We ran PET-MAD-S 1.6 (machine-learned potential) on HgSiSe (P3m1) (under 3 GPa) (remark: doubtful: it relaxed to a cell whose proportions differ from the given one's by over 8%) and found that its cell volume per atom is 22 Å3/atom.

When PbZn₂O₃ (Immm) (under 2.5 GPa) is calculated with PBEsol, the cell volume per atom is 12 Å3/atom.

When C₆H₁₄N₂ (P2₁/c) (biaxially strained by +2.25% in the (001) plane) is calculated with PET-MAD-S 1.6+D3(BJ) (machine-learned potential), the cell volume per atom is 8 Å3/atom. As measured, unstrained C6H14N2 (P21/c) has a volume of 8.56 Å³/atom (170 K, diffraction).

We ran PBEsol on LaCoGe (P4/nmm) (AFM, alternating (001) planes) and found that its cell volume per atom is 20 Å3/atom. When LaCoGe (P4/nmm) is measured, the volume is 20.60 Å³/atom (diffraction).

We ran rVV10 on Mg₂SiTe₄ (I4̄2m) and found that its cell volume per atom is 35 Å3/atom.

We ran OFR2 on Fe3CoN4 (P-43m) (+1% biaxial strain in the (001) plane) and found that its cell volume per atom is 9 Å3/atom.

We ran vdW-DF2 on Cs₂NaFeBr₆ (Fm3̄m) (remark: not the ground state) and found that its cell volume per atom is 35 Å3/atom.

We ran PBEsol on Y2MnS4 (Cmc21) (spins alternating (001) planes) and found that its cell volume per atom is 20 Å3/atom.

We ran PBEsol on ilmenite ZnSnO₃ and found that its cell volume per atom is 11 Å3/atom.

When MoCl₃ (Pm3̄m) (under 0.5 GPa) is calculated with SCAN, the cell volume per atom is 27 Å3/atom. When MoCl3 (C2/c) at ambient pressure is measured, the volume is 22.32 Å³/atom (diffraction).

When BaPtO₃ (P6₃/mmc) is calculated with WC, the cell volume per atom is 15 Å3/atom.

We ran PET-MAD-S 1.6+D3(BJ) (machine-learned potential) on C₁₆H₁₂N₈Se₂ (P1̄) (under 4.5 GPa) and found that its cell volume per atom is 9 Å3/atom.

When BaSr₂O₃ (Immm) (Imm2-type ordering) is calculated with rigid-ion Morse (force field), the cell volume per atom is 18 Å3/atom.

We ran r2SCAN on Ga5SiTe4 (I4/m) and found that its cell volume per atom is 26 Å3/atom.

We ran PET-MAD-S 1.6 (machine-learned potential) on MgHgSe2 (R3m) and found that its cell volume per atom is 28 Å3/atom.

When GaSb is calculated with LDA, the cell volume per atom is 28 Å3/atom.